Simulation summary

monoclinic Pb2MnSbO8 (C2/m) / DFT-r2SCAN / resistivity times mean free path along worst axis 275 ×10⁻¹⁶ Ω m²
orthorhombic intermetallic In5Bi (Cmmm) / DFT-r2SCAN / states at the Fermi level 0.43 per eV per atom
monoclinic Tl2CeCu2Se4 (thallium cerium copper selenide) (C2/m) / r2SCAN+rVV10 / electron density of states mass 27 m_e / effective density of conduction states at 300 K 3.6e+21 per cm³ / distance to the next conduction band 0.00 eV / hole mass 1.7 m_e / hole density of states mass 3.5 m_e / effective density of valence states at 300 K 1.6e+20 per cm³
hexagonal Nd5Co19B6 (neodymium cobalt boride) (P6/mmm) / DFT-r2SCAN / volume 12 Å³/atom; vs experiment: volume = 12.66 Å³/atom (diffraction)
tetragonal Cs2GeCl5F (I4mm) / r2SCAN+rVV10 / bulk modulus 15 GPa
rhombohedral Pm6BiO12 (promethium bismuth oxide) (R-3) / DFT-r2SCAN / volume 15 Å³/atom
Na2Mn(SO4)2·4H2O (P21/c) / r2SCAN+U / Curie Weiss temperature -0.21 K
rhombohedral LuNb6Cl18 (lutetium niobium chloride) (R-3) / DFT-HSE06 / calculated least direct gap 1.40 eV
LaY2In (Immm) / DFT-r2SCAN / electrons per atom (filled shells, In 5s) 1.2 / band centre from the Fermi level (filled shells, In 5s) -5.55 eV / electrons per atom (filled shells, In 5p) 2.2 / band centre from the Fermi level (filled shells, In 5p) -1.64 eV
tetragonal intermetallic MgPd14Bi (P4/mmm) / DFT-r2SCAN / colour CIELAB (L*) 84 / colour CIELAB (a*) 1 / colour CIELAB (b*) 3 / colour CIELAB (C*) 4
trigonal Sr3Mg2Cu2Sb4 (strontium magnesium copper antimonide) (P-3m1) / r2SCAN+rVV10 / gap slope with pressure -23.2 meV/GPa / calculated gap slope with log volume 1.12 eV / calculated least direct gap slope with log volume -2.11 eV / hydrostatic bulk modulus 48.4 GPa
triclinic C26H26Br2CuN6O2S2 (P-1) / r2SCAN+rVV10 / electrons per atom (filled shells, C 2p) 2.6 / band centre from the valence band top (filled shells, C 2p) -5.49 eV / electrons per atom (filled shells, O 2p) 4.7 / band centre from the valence band top (filled shells, O 2p) -4.98 eV / electrons per atom (filled shells, S 3p) 3.9 / band centre from the valence band top (filled shells, S 3p) -2.86 eV